Simulation summary

Formula	Symmetry	Case	Functional	Calculated band gap [eV]	measured
Mg2CuZnO4	P4mm	on the lattice of Mg2CdZnO4	AM05	0.00	-
tetragonal zinc lanthanum mercury selenide (ZnLa4HgSe8)	I-4, No. 82	biaxially strained by +2% in the (001) plane, cell otherwise fixed	GGA-PBE	1.49	-
PbHfO3	Pnma	-	GGA-PBE	2.71	PbHfO3 (perovskite, Pbam): band gap = 3.4 eV (optical measurement)
B2 RuTi	Pm-3m, No. 221	-	RPBE	0.00	band gap = 0 eV (B2, a metal, no gap)
monoclinic Ge2Sb2Se2Te3	Cm, No. 8	-	LDA	0.00	-
monoclinic magnesium titanium boride (Mg2TiB6)	C2/m, No. 12	-	r²SCAN	0.00	-
ZnGeN2	R3m	at 10 GPa	GGA-PBEsol	0.00	ZnGeN2 (Pna21) at ambient pressure: band gap = 3.2 eV (powder, diffuse reflectance at room temperature)
tetragonal tin cadmium oxide (SnCdO2)	P4mm, No. 99	-	HSE06@PBE	1.13	-
monoclinic lanthanum yttrium oxide (La4Y2O9)	C2/m, No. 12	(001) plane strained biaxially by -1.5%	GGA-PBE	3.74	-
monoclinic Zr6TiGeO16	C2, No. 5	(001) plane strained biaxially by -3.6%	GGA-PBEsol	3.57	-
MgZn2O3	F222	-	AM05	1.58	MgZn2O3 (alloy, P63mc): band gap = 3.99 eV (film, optical transmission)
trigonal gallium aluminum nitride (GaAlN2)	P3m1, No. 156	-	HSE06@PBE	3.99	-
InAlO3	R3c	-	HSE	4.10	-
cubic cesium hexachlorozirconate	Fm-3m, No. 225	-	HSE06@PBE	5.40	Cs2ZrCl6 (Fm-3m): optical gap = 4.77 eV (nanostructure, UV-visible absorption onset)
cubic lead metastannate	Pm-3m, No. 221	in the BaSnO3 lattice	LAK	1.68	unstrained PbSnO3 (Fd-3m): band gap = 2.8 eV (powder, UV-vis diffuse reflectance)
tetragonal SiSn	I-4m2, No. 119	-	AM05	0.00	-
tetragonal AlSi2NbO8	I-4m2, No. 119	-	GGA-PBEsol	3.03	-
hexagonal tantalum niobium carbide (TaNbC2)	P-6m2, No. 187	external pressure of 20 GPa	GGA-PBEsol	0.00	-
hexagonal Al2SeS	P-6m2, No. 187	external pressure of 4 GPa	PBE0@PBE	2.25	-
InGaN2	P3m1	+2% biaxial strain in the (0001) plane	GW (G0W0@PBEsol)	0.95	In0.5Ga0.5N (alloy, wurtzite, P63mc): band gap = 1.75 eV (film, 295 K, optical absorption)
monoclinic SiGe5N8	Pm, No. 6	-	GGA-PBE	2.27	-
monoclinic aluminum tantalum niobium oxide (Al2TaNbO8)	Cm, No. 8	(001) plane strained biaxially by -2%	HSE06@PBE	5.36	-
orthorhombic Mg3PAs	Cmme, No. 67	+2.4% uniaxial strain parallel to [001]	HSE	1.04	-
La2TiFeO6	R-3	+2% biaxial strain in the (0001) plane, other dimensions held	GGA-PBEsol	0.00	-